S1 Se3 Sn4 (space group Pm, No. 6) was studied in rev-vdW-DF2, where its a equals 4.429 Å, its lattice parameter b equals 4.162 Å, its cell length c equals 11.63 Å, its crystallographic density D_x equals 5.763 g/cm3, its ⟨d_NN⟩ equals 2.739 Å and its ∠(a, c) of the conventional cell equals 90.04 degrees.
Al2 Co1 Ni1 (space group P4/mmm, No. 123) was studied in PBEsol, where its a equals 4.025 Å, its cell length c equals 2.845 Å, its crystallographic density D_x equals 6.180 g/cm3, its ⟨d_NN⟩ equals 2.465 Å and its average distance from Ni to its 8 nearest neighbors equals 2.465 Å.
Within PBEsol, Cu3Te2 (space group P4mm) is found to have an a of 3.994 Å, a cell length c of 5.904 Å, a crystallographic density D_x of 7.862 g/cm3, a ⟨d_NN⟩ of 2.603 Å and an average distance from Te to its 5 nearest neighbors of 2.653 Å.
Within PBE+D3(BJ), a freestanding sheet of Hf1 Se1 Te1 (two layers, parallel, Te over Hf) is found to have an a of 3.806 Å, a ⟨d_NN⟩ of 2.738 Å, a thickness d from the bottommost to the topmost atom of 9.940 Å and a center-to-center interlayer distance of 6.561 Å.
Cd2 S3 Te1 Zn2 (space group Pmm2, No. 25) was studied in PBE, where its a equals 4.117 Å, its lattice parameter b equals 4.165 Å, its cell length c equals 11.77 Å, its crystallographic density D_x equals 4.768 g/cm3, its ⟨d_NN⟩ equals 2.476 Å and its average distance from Cd to its 4 nearest neighbors equals 2.628 Å.
Within PBEsol, Co2 Rh1 Ru1 (space group P3m1, No. 156) is found to have an a of 2.614 Å, a cell length c of 8.139 Å, a crystallographic density D_x of 11.10 g/cm3, a ⟨d_NN⟩ of 2.474 Å and an average distance from Co to its 12 nearest neighbors of 2.544 Å.
Within rev-vdW-DF2, a sheet of MoSe2 (two layers, turned 180°, Se over Mo) is found to have an a of 3.301 Å, a ⟨d_NN⟩ of 2.538 Å, a thickness d from the bottommost to the topmost atom of 9.873 Å and a center-to-center interlayer distance of 6.519 Å.
Within PBEsol, TaO2F (space group P4/mmm) is found to have an a of 3.863 Å, a cell length c of 4.062 Å, a crystallographic density D_x of 6.354 g/cm3, a ⟨d_NN⟩ of 1.956 Å and an average distance from Ta to its 6 nearest neighbors of 1.965 Å.
Measurements on InSb (P63mc) find a = 4.571, c = 7.522 Å (nanostructure, X-ray diffraction). Measurements on InSb (zincblende, F-43m) find a density of 5.7751 g/cm³ (300 K). wurtzite InSb (space group P63mc, No. 186) was studied in PBE, where its a equals 4.680 Å, its cell length c equals 7.700 Å, its crystallographic density D_x equals 5.379 g/cm3, its ⟨d_NN⟩ equals 2.871 Å and its average distance from Sb to its 4 nearest neighbors equals 2.873 Å.
Within PBE+D3(BJ), a freestanding sheet of Br1 N1 Zr1 (two layers, turned 180°, Br over N) is found to have an a of 3.626 Å, a ⟨d_NN⟩ of 2.386 Å, a thickness d from the bottommost to the topmost atom of 16.31 Å and a center-to-center interlayer distance of 9.755 Å.
Cd1 S2 Zn1 (space group P3m1, No. 156) was studied in PBEsol, where its a equals 3.932 Å, its cell length c equals 6.519 Å, its crystallographic density D_x equals 4.602 g/cm3, its ⟨d_NN⟩ equals 2.371 Å and its average distance from Cd to its 4 nearest neighbors equals 2.486 Å.
As measured, YMnO3 (hexagonal, P63cm) has a density of 5.14 g/cm³ (single crystal). paraelectric hexagonal YMnO3 was studied in LDA, where its a equals 3.514 Å, its cell length c equals 11.07 Å, its crystallographic density D_x equals 5.381 g/cm3, its ⟨d_NN⟩ equals 1.953 Å and its average distance from Mn to its 5 nearest neighbors equals 1.951 Å.